Sr3MgCoO6 (R-3c) by r2SCAN+U => enthalpy of formation -2.59 eV/atom
LiTlSr2O4 (I4/mmm) by r2SCAN meta-GGA => enthalpy of formation -2.05 eV/atom
Li2FeN2 (Ibam) by r2SCAN meta-GGA => enthalpy of formation -0.43 eV/atom
C3H3S2Br (P21/m) by r2SCAN+D4 => enthalpy of formation 0.01 eV/atom
RuAs3 (Im-3) by DFT (PBE) => enthalpy of formation -0.19 eV/atom
LiAgSe (P-43m) by r2SCAN meta-GGA => enthalpy of formation -0.76 eV/atom
Tl2C2O4 (P21/c) by r2SCAN+rVV10 => enthalpy of formation -1.15 eV/atom
NaLi8NSe3 (Pm-3m) by r2SCAN meta-GGA => enthalpy of formation -1.10 eV/atom
Pd2HgSb2 (P3m1), spin polarisation off by r2SCAN+rVV10 => enthalpy of formation -0.28 eV/atom
MnPd2Zn (I4/mmm) by DFT (PBE) => enthalpy of formation -0.41 eV/atom
LuVB4 (P6/mmm) by r2SCAN meta-GGA => enthalpy of formation -0.77 eV/atom
KInP2 (P21) by r2SCAN+rVV10 => enthalpy of formation -0.46 eV/atom
KLi(N3)2 (C2/m) by r2SCAN meta-GGA => enthalpy of formation -0.12 eV/atom
SrNi2As2 (I4/mmm) by BEEF-vdW => enthalpy of formation -0.63 eV/atom
infinite-layer SrCuO2 (P4/mmm) by r2SCANh => enthalpy of formation -1.94 eV/atom
Hf2VO5 (Cmcm) by DFT (PBE) => enthalpy of formation -2.92 eV/atom
CuN3 (I41/amd) by r2SCAN meta-GGA => enthalpy of formation 0.60 eV/atom [measured: formation enthalpy 281 kJ/mol]
Fe3CrO6 (Cm) by r2SCAN+U => enthalpy of formation -1.80 eV/atom
Ti3S2Br6 (P-3m1), spin polarisation off by r2SCAN+rVV10 => enthalpy of formation -1.43 eV/atom
PbHfS3 (Pnma) by r2SCAN meta-GGA => enthalpy of formation -1.36 eV/atom
(S2F3)(AsF6) (P1) by r2SCAN+D4 => enthalpy of formation -1.82 eV/atom
La2MgCoO6 (P21/c) by r2SCAN+U => enthalpy of formation -2.82 eV/atom
AsS3 (C2) by r2SCAN+D4 => enthalpy of formation -0.08 eV/atom
Ba2BiInS5 (Cmc21) by r2SCAN+rVV10 => enthalpy of formation -1.52 eV/atom
Cu4TiSe4 (P-43m) by HSE06+D3 => enthalpy of formation -0.57 eV/atom
CsNbN2 (Fd-3m) by r2SCAN meta-GGA => enthalpy of formation -1.01 eV/atom
monoclinic WO2 (P21/c) by r2SCAN meta-GGA => enthalpy of formation -2.10 eV/atom [measured: formation enthalpy -570 kJ/mol (298 K)]
VRuAs (Pnma) by DFT (PBE) => enthalpy of formation -0.32 eV/atom
Ba3Al2Ge3 (P-62m) by r2SCAN meta-GGA => enthalpy of formation -0.57 eV/atom
Gd2Ru6Zn11 (R-3m) by r2SCAN meta-GGA => enthalpy of formation -0.21 eV/atom
CoFe2CrO6 (R3) by r2SCAN+U => enthalpy of formation -1.72 eV/atom
NaCa4Sb3 (I4/mcm) by DFT (PBE) => enthalpy of formation -0.80 eV/atom